First-principles data

crystal	symmetry	case	experiment	method	remark	result
Pd2V	Cmcm	-	-	r2SCAN	-	density of states within about 0.2 eV of the Fermi energy 0.710 states/eV per atom; spin polarisation near the Fermi level -6.66 %; maximum site-projected spin moment 0.872 μ_B
ordered Cd0.5Hg0.5MnTe2	P3m1	-	-	r2SCAN	not the ground state	formation energy from the elements -0.47 eV per atom
PtSn3S4Se2Te2	Cm	-	-	rVV10	-	average volume per atom 25.6 Å^3/atom
Ga5P2As2Sb	R3m	-	-	r2SCAN	-	average volume per atom 22.9 Å^3/atom
Hf2PdCu3	P4mm	-	-	PET-OMAD-S (machine-learned potential)	-	bulk modulus K 143 GPa
Zn3PbSe4	R3m	-	-	r2SCAN	-	average volume per atom 26.0 Å^3/atom
Zn4Mg2S2Te3Se	C2	-	-	r2SCAN	-	average bond length from Se to its 4 closest atoms 2.527 Å; average bond length from Te to its 4 closest atoms 2.640 Å
NiPtHf2Ge2	P-4m2	-	-	PBEsol	-	arithmetic mean of the Voigt and Reuss shear moduli 75.46 GPa; VRH Young's modulus 195.5 GPa; elastic stiffness constant C11 262.4 GPa; elastic stiffness constant C12 88.80 GPa; elastic stiffness constant C13 122.0 GPa
Sc2InAlN4	P2/m	-	-	PBEsol	-	bulk modulus K 212 GPa
Au2Ni4MnMgN2	I4/mmm	-	-	vdW-DF-cx	not the ground state	density of states within about 0.2 eV of the Fermi energy 0.573 states/eV per atom; spin polarisation near the Fermi level -5.08 %; maximum site-projected spin moment 3.124 μ_B
manganese monosulfide (MnS)	Cmc2_1	using the MnSe cell parameters	unstrained MnS (Fm-3m): ordered moment 4.54 μB (powder, for Mn, 4.2 K, neutron diffraction)	optB88-vdW+U+SOC	-	maximum site-projected spin moment 4.510 μ_B; magnitude of the largest atomic orbital magnetic moment 0.003 μ_B
MgInAlO4	R3m	-	-	MACE-MPA-0 (machine-learned potential)	-	bulk modulus K 154 GPa
In2Cd2Zn3S8	F222	-3.6% biaxial strain parallel to (001)	-	HSE06	-	distance from Zn to its farthest first-shell neighbor 2.416 Å; strain perpendicular to the (001) plane 4.059 %
NbSe2Cl2	C2/m	-	-	SG4	-	calculated Eg 0.58 eV
B4P3Sb	P3m1	+1% strain along [1-100], no Poisson relaxation	-	PBEsol	without LO-TO splitting	top zone-centre optical mode 785 1/cm
SrO3	Aea2	-	-	r²SCAN+D4	-	formation energy from the elements -1.55 eV per atom